CoCu (P3m1, trigonal), ε_biax = +0.5% in the (0001) plane | MEAM (force field) | E_strained − E_unstrained: 0.541 meV/atom | ⟨σ∥⟩ (tension positive): 1.480 GPa
Hf2SSeTe2 (P3m1), P3m1 order with 30% unlike pairs | r2SCAN+rVV10 | DOS near EF (about ±0.4 eV): 0.189 states/eV per atom
SrZn₂Sb₂ (P-3m1, trigonal) | SevenNet-l3i5 (machine-learned potential) | mean atomic volume: 28.0 A^3/atom [measured: volume 27.06 Å³/atom (diffraction)]
MoCoZn₂ (P4/mmm, tetragonal), shear strain of +6.75% between the [001] and [110] directions | WC | magnetic moment per atom: 0.39 Bohr magnetons per atom
NbP (I4₁md, tetragonal) | PET-MAD-S 1.6 (machine-learned potential) | G_Hill: 99.42 GPa | E_Hill: 249.4 GPa | elastic stiffness coefficient c11: 293.7 GPa | elastic stiffness coefficient c12: 123.5 GPa | elastic stiffness coefficient c13: 113.9 GPa | elastic stiffness coefficient c33: 242.0 GPa [measured: C11 350 GPa (tetragonal non-centrosymmetric, single crystal, 77 K, ultrasound pulse-echo), C33 270 GPa (tetragonal non-centrosymmetric, single crystal, 77 K, ultrasound pulse-echo)]
LaBiCr₂O₆ (R3, rhombohedral), at a pressure of 5 GPa | r2SCAN | harmonic average of the effective mass of holes over crystal directions: 3.500 mₑ | maximum spin magnetic moment on a single atom: 2.754 Bohr magnetons
SnSiO4 (I-4), -0.5% biaxial strain in the (110) plane | PBEsol (remark: doubtful) | harmonic average of the effective mass of holes over crystal directions: 4.397 mₑ
Fe3SeO6 (R3), on the lattice of Fe3SO6 | PBEsol (remark: doubtful: the average over energy may be far from the value at the Fermi level itself, and can even change the other way) | DOS near EF (about ±0.2 eV): 0.826 states/eV per atom | spin polarization near the Fermi level: -42.18 %
SrMgVO₄ (I4mm, tetragonal) | BLYP | calculated energy band gap: 0.00 eV
CoPtNi (Imm2), -0.75% uniaxial strain along [100] | PBEsol | mean atomic volume: 12.1 A^3/atom
SiGe (Pm, monoclinic) | GFN1-xTB (tight binding) | mean atomic volume: 23.1 A^3/atom
InGa₃O₆ (R3, rhombohedral), +1.2% strain applied along the [0001] axis | PBE | lowest zone-center optical phonon frequency (negative if imaginary): 128.8 cm^-1
Si₃Ge₃N₈ (R3, rhombohedral), +4.5% strain applied along the [0001] axis | MACE-MPA-0 (machine-learned potential) | mean atomic volume: 11.0 A^3/atom
CsBiF₄ (R-3m, rhombohedral) | mBJ | harmonic average of the effective mass of holes over crystal directions: 2.250 mₑ
AuGaSe₂ (P-3m1, trigonal) | PBEsol | mean atomic volume: 20.0 A^3/atom
Al2SbAs (R3m), -2.4% biaxial strain in the (0001) plane, other dimensions held | PET-OMat-S (machine-learned potential) | lowest zone-center optical phonon frequency (negative if imaginary): 53.90 cm^-1
GeSb₂S₄, 2D sheet | PBEsol | average nearest-neighbour interatomic distance: 2.631 Å | thickness t measured between outermost atomic centres: 9.810 Å | unit cell dimension a: 3.806 Å | average S-site bond length (first coordination sphere): 2.749 Å
Sr₂CoVO₆ (P4/mmm, tetragonal), at a pressure of 4 GPa | PBEsol | unit cell dimension a: 3.785 Å | c lattice constant: 7.471 Å | ρ: 5.913 g/cm^3 | average nearest-neighbour interatomic distance: 2.014 Å | ⟨dNN⟩ (Co site, 6-fold coordination): 1.898 Å
InScAlN₃ (P3m1, trigonal), keeping the InGaAlN₃ lattice | PBEsol | average nearest-neighbour interatomic distance: 1.953 Å | ⟨dNN⟩ (Sc site, 4-fold coordination): 2.018 Å
WZrS₃Se (P3m1, trigonal), at a pressure of 6 GPa | GFN1-xTB (tight binding) | calculated energy band gap: 0.00 eV
Mg₅ZnO₆ (C2/m, monoclinic) | HSE06@PBE | calculated energy band gap: 5.48 eV
NaBiO₃ (C2/m, monoclinic) | LDA | electron effective mass m*: 0.34 mₑ
Ge₇Sn (P3m1, trigonal) | PBE (remark: without LO-TO splitting) | highest Γ-point phonon frequency: 270 cm^-1 [measured: Ge0.875Sn0.125 (alloy, diamond cubic, biaxially strained, Fd-3m): highest zone-centre phonon 295 cm⁻¹ (film, 125 K, Raman spectroscopy)]
W₂CoNi (P4/mmm, tetragonal) | LDA (remark: not the ground state; doubtful) | ΔEf: 0.19 eV/atom
PbSnSeTe (R3m, rhombohedral) | PET-OMat-S (machine-learned potential) | mean atomic volume: 31.6 A^3/atom
KSrZrNbO₆ (P4/nmm, tetragonal) | PET-MAD-S 1.6 (machine-learned potential) | mean atomic volume: 13.6 A^3/atom
HfO2 (Pca21), at 5 GPa | PBEsol | harmonic average of the effective mass of holes over crystal directions: 1.987 mₑ
CdBe3SSe3 (R3m) | PBEsol | ρ: 4.517 g/cm^3 | average nearest-neighbour interatomic distance: 2.237 Å | unit cell dimension a: 7.498 Å | c lattice constant: 9.251 Å | ⟨dNN⟩ (Be site, 4-fold coordination): 2.240 Å
TaVCo₄ (F-43m, cubic), -2.4% strain applied along the [001] axis | PBEsol | mean atomic volume: 11.5 A^3/atom
CuInW2O8 (P2), +2% uniaxial strain along [001] | PBE | calculated minimum vertical band gap: 0.567 eV
Eu2Ir3Pb5 (Cmc21) | PBE+U | mean atomic volume: 24.7 A^3/atom
Pt₂Si₃ (P6₃/mmc, hexagonal), -2.25% (0001) biaxial strain, out-of-plane dimension fixed | revPBE | DOS near EF (about ±0.2 eV): 0.289 states/eV per atom | E_strained − E_unstrained: 19.98 meV/atom | ⟨σ∥⟩ (tension positive): -9.088 GPa